cubic PbLu3S4 in Pm-3m by PBE => K0 82 GPa
cubic Fe3Pd in Fm-3m by EAM (force field) => K0 183 GPa
orthorhombic MgCd2BeSe4 in Pmm2 by PET-OMat-S (machine-learned potential) => K0 49 GPa
trigonal InScYN3 in P-3m1, P-3m1 atomic arrangement with 33% mixed pairs by PET-OMat-S (machine-learned potential) => K0 163 GPa
rhombohedral TaLi2SbO6 in R3 by PET-OMat-S (machine-learned potential) => K0 141 GPa
R8 Si in R-3 by EDIP (force field) (remark: doubtful: it relaxed to a cell whose proportions differ from the given one's by over 8%) => K0 101 GPa; vs expt.: bulk modulus 108 GPa (Si-XII (r8), pressure derivative fixed at 5, compression)
orthorhombic AlScO3 in Imma by SevenNet-0 (machine-learned potential) => K0 210 GPa; vs expt.: AlScO3 (Pnma): bulk modulus 218 GPa (isothermal equation of state from diffraction to 5.2 GPa)
trigonal HfSSe in P3m1 by optB88-vdW => K0 39 GPa
wurtzite AlAs in P63mc by PBEsol => K0 72 GPa; vs expt.: AlAs (zincblende, F-43m): bulk modulus 77 GPa
In2GaAl3P6 in P3m1, on the lattice of In2GaAl3As6 by PET-OMat-S (machine-learned potential) => K0 39 GPa
tetragonal ordered InP0.5Sb0.5 in P4/mmm by PET-MAD-S 1.6 (machine-learned potential) => K0 65 GPa
monoclinic AlB3N3P in Cm by PET-OMat-S (machine-learned potential) => K0 214 GPa